Computed values

Calculations on manganese(II) antimonate in No. 150 with r²SCAN+U yield a bulk modulus of 159 GPa.
Calculations on LiGaGeSe4 in I-4 with r²SCAN+rVV10 yield a bulk modulus of 31 GPa.
Calculations on Y3Cu5 in Pnma with r²SCAN yield a bulk modulus of 85 GPa.
With r²SCAN, we obtain for Ca2TiO4 in Fd-3m a bulk modulus of 133 GPa.
Calculations on Ba<sub>4</sub>Sc<sub>3</sub>TcO<sub>12</sub> in No. 229 with r²SCAN yield a bulk modulus of 138 GPa.
Calculations on Ti2ZnBi3 in P-4m2 with r²SCAN yield a bulk modulus of 76 GPa.
With r²SCAN+rVV10, we obtain for LiMgPtGa in P-3m1 a bulk modulus of 74 GPa.
With r²SCAN, we obtain for TiBe2C2 in Pnnm a bulk modulus of 139 GPa.
Calculations on BaNi<sub>3</sub>Co<sub>2</sub>O<sub>10</sub> in No. 12 with r²SCAN+U+rVV10 yield a bulk modulus of 92 GPa.
Experiment gives Sm2Sn2O7 (Fd-3m) a bulk modulus of 193.8 GPa (powder, ultrasonic resonance). Calculations on Sm2Sn2O7 in Fd-3m with r²SCAN yield a bulk modulus of 185 GPa.
Calculations on V<sub>3</sub>Ge<sub>2</sub>Si<sub>4</sub> in No. 21 with r²SCAN yield a bulk modulus of 172 GPa.
With r²SCAN, we obtain for Mg2Ti3Fe2 in I4/mmm a bulk modulus of 77 GPa.